rVV10 predicts that ZnAsS3 in C2/m (+1% biaxial strain in the (001) plane) has a strain energy Es of 1.722 meV/atom and a ⟨σ∥⟩ (tension positive) of 1.254 GPa.
HSE gives InPdAu2Sb in P3m1 an E_f of -0.14 eV atom⁻¹.
r²SCAN-L gives InAlAsBi in Pmmn (on the lattice of InAlAsSb) a density of states N(E) averaged over approximately EF ± 0.2 eV of 0.350 states/eV per atom.
PET-OMat-S (machine-learned potential) predicts that 4H-ZnS (pressurized to 2.5 GPa) has a volume of 19.5 Å³/atom. Measurements on ZnS (4-layer polytype, P63mc) at ambient pressure find a volume of 19.81 Å³/atom (diffraction).
GGA-PBEsol gives BaInBO3F2 in P63/m a single-crystal elastic constant C33 of 87.91 GPa, a single-crystal elastic constant C44 of 32.09 GPa, an isotropic Poisson ratio (VRH) of 0.303, a longitudinal acoustic velocity (polycrystalline average) of 4.459 km s⁻¹, a transverse acoustic velocity vT in polycrystalline form of 2.370 km s⁻¹ and a Debye characteristic temperature from elastic data of 334.2 K.
MACE-MPA-0 (machine-learned potential) predicts that AlAgMo3Nb3 in R3 has an incompressibility of 167 GPa.
GGA-PBEsol predicts that Nb5W3 in P4/mmm has a density of states N(E) averaged over approximately EF ± 0.2 eV of 0.839 states/eV per atom, a G_VRH of 64.65 GPa, a Hill Young's modulus EH of 177.2 GPa, a single-crystal elastic constant C11 of 366.2 GPa, a single-crystal elastic constant C12 of 161.2 GPa and a single-crystal elastic constant C13 of 161.7 GPa.
r²SCAN predicts that Sc2CuAgSe4 in I-42m has a ρ of 4.650 g/cm³, an average distance from each atom to its closest neighbor of 2.496 Å, a lattice parameter a of 6.011 Å, a c-axis length of 11.41 Å and a mean Sc-site bond distance (CN = 4) of 2.577 Å.
GW (G0W0 from HSE06) gives GaSeH in P1 a calculated VBM–CBM gap of 3.18 eV.
GGA-PBEsol predicts that HfZr2N in Immm has an intrinsic resistivity at 300 K of 28.6 μΩ·cm.
DFT-LDA predicts that Ga2BiLaO6 in R3 has a reciprocal of the direction-averaged inverse hole effective mass of 1.546 m_0.
r²SCAN gives Sn2BeMgAs4 in I-4 (remark: without LO-TO splitting) a top zone-centre optical mode of 480 1/cm.
GGA-PBEsol gives Cu2AgPt in Cmmm a calculated VBM–CBM gap of 0.00 eV.
HSE gives Rh3Zr in R-3m a calculated VBM–CBM gap of 0.00 eV.
HSE predicts that AuRb5O2Te in P4/mmm has a volume of 34.3 Å³/atom.
DFT-LDA predicts that RhNa2O2F in P-3m1 has an effective mass of electrons of 1.30 m_0.